{"formula": "Ga7P4As3", "sg": "Cm", "xc": "DFT-PBEsol", "electron effective mass [mₑ]": 0.07}
{"formula": "HfPtSi", "sg": "F-43m", "xc": "DFT-r2SCAN", "average volume per atom [Å³/atom]": 18.7, "experimental value": "HfPtSi (Pnma): volume = 15.91 Å³/atom (diffraction)"}